First-principles data

crystal & space group & case & theory & remark & result & measured \\
\hline
HfTiRh6 & P4/mmm & +2.4% biaxial strain in the (001) plane & r²SCAN & - & DOS near E$_{F}$ (about ±0.2 eV) 0.909 states/eV per atom; strain energy per atom 17.88 meV atom⁻¹; average in-plane stress (tensile positive) 7.720 GPa & - \\
CaB2S4 & I4/m & - & GGA-PBEsol & - & E$_{form}$ -0.91 eV per atom & - \\
nitrogen & Immm & at 6 GPa & HSE06+D3 & - & unit cell dimension a 3.165 Å; unit-cell parameter b 4.150 Å; D$_{calc}$ 1.683 g/cm3; ⟨d$_{NN}$⟩ 1.100 Å; minimum first-shell distance around N 1.100 Å; first-shell N bond distance (max.) 1.100 Å & N2 (solid, Pa-3) at ambient pressure: density 1.026 g/cm³ (solid at low temperature) \\
MoReTe$_{4}$ & P$\bar{6}$m2 & - & mBEEF & doubtful: it includes the strain energy of another functional's geometry & E$_{form}$ -0.02 eV per atom & - \\
Sr2Y4Au4ZnAgIn6 & Imm2 & on the lattice of Ca2Y4Au4ZnAgIn6 & r2SCAN+rVV10 & - & DOS near E$_{F}$ (about ±0.4 eV) 0.349 states/eV per atom & - \\
Cr7Ga & I4/mmm & - & SOGGA & doubtful & DOS near E$_{F}$ (about ±0.2 eV) 0.551 states/eV per atom; spin polarization near E$_{F}$ 6.32 %; largest single-site spin moment (m$_{max}$) 1.197 μ_B & - \\
Pb5STe2Se2 & Imm2 & +1.5% uniaxial strain along [010] & GFN1-xTB (tight binding) & - & strain energy per atom 5.032 meV atom⁻¹; σ$_{uniaxial}$ (tensile > 0) 3.869 GPa & - \\
Y$_{2}$Sc$_{2}$BiSe$_{3}$ & Cmmm & - & GGA-PBEsol & - & bulk modulus B$_{0}$ 79 GPa & - \\
Sc$_{6}$AsN$_{5}$ & P31m & - & GGA-PBEsol & - & E$_{form}$ -1.63 eV per atom & - \\
MgK$_{2}$SnS$_{4}$ & P$\bar{4}$2m & - & r2SCAN0 & - & computed minimum vertical band gap 3.526 eV & - \\
La$_{2}$FeAlO$_{6}$ & C2/m & +1% biaxial strain in the (001) plane & optB88-vdW & - & largest single-site spin moment (m$_{max}$) 3.916 μ_B & - \\
ferberite (iron tungstate) & - & +2.25% biaxial strain in the (001) plane, other dimensions held & HSE & - & total magnetic moment per atom 0.67 μ_B/atom & - \\
Lu$_{6}$AsS$_{4}$ & Cmcm & - & r²SCAN & - & θ$_{D}$ from elastic constants 273.4 K & - \\
Pb2HgSnTe4 & P2/m & - & GGA-PBEsol & - & volume 31.2 Å³/atom & - \\
CoPtIr$_{2}$Si$_{5}$ & P3m1 & - & r²SCAN & - & D$_{calc}$ 9.729 g/cm3; ⟨d$_{NN}$⟩ 2.358 Å; unit cell dimension a 3.851 Å; c-axis lattice parameter 10.35 Å; mean bond length between the Ir site and its 8 nearest neighbours 2.482 Å & - \\
orthorhombic perovskite calcium zirconate & - & +2.4% biaxial strain in the (010) plane, other dimensions held & HSE & - & computed band gap 5.50 eV & - \\
high-temperature barium metasilicate & - & at 6 GPa & r²SCAN & - & unit cell dimension a 4.515 Å; unit-cell parameter b 5.525 Å; c-axis lattice parameter 11.80 Å; D$_{calc}$ 4.816 g/cm3; ⟨d$_{NN}$⟩ 1.800 Å; minimum first-shell distance around Ba 2.562 Å & BaSiO3 (P212121): a = 4.585, b = 5.619, c = 12.45 Å (powder XRD, on the paper's own axes); BaSiO3 (P212121) at ambient pressure: density 4.4 g/cm³ (given as specific gravity) \\
RuIrNi$_{4}$Si$_{6}$ & Pmm2 & - & GGA-PBEsol & - & θ$_{D}$ from elastic constants 517.0 K & - \\
ScZn$_{3}$AlO$_{6}$ & R3m & at 3 GPa & rigid-ion Morse (force field) & - & volume 10.8 Å³/atom & - \\
V$_{3}$NiN & Pm$\bar{3}$m & - & HSE & doubtful: a missing or small moment may come from starting with too little spin, or none & DOS near E$_{F}$ (about ±0.2 eV) 0.397 states/eV per atom; arithmetic mean of the Voigt and Reuss shear moduli 62.57 GPa; E$_{Hill}$ 173.8 GPa; C11 376.0 GPa; C12 203.8 GPa; C44 50.43 GPa & - \\
Fe$_{3}$Ge & Fm$\bar{3}$m & - & PBEsol+DMFT & - & maximum dynamically screened moment of a d shell in the paramagnetic state 2.350 μ_B; max. instantaneous d moment 2.607 μ_B & - \\
NdCoB$_{4}$ & Pbam & - & GGA-PBE & - & E$_{form}$ -0.45 eV per atom & - \\
BaCaAl$_{4}$Se$_{4}$Te$_{4}$ & C222 & - & HSEsol & - & computed band gap 2.80 eV & - \\
Ni$_{3}$Sn & I4/mmm & - & r²SCAN & - & DOS near E$_{F}$ (about ±0.2 eV) 0.613 states/eV per atom; avg. Fermi velocity v$_{F}$ 4.133 10⁵ m/s; arithmetic mean of the Voigt and Reuss shear moduli 68.99 GPa; E$_{Hill}$ 184.2 GPa; C11 258.5 GPa; C12 133.0 GPa & - \\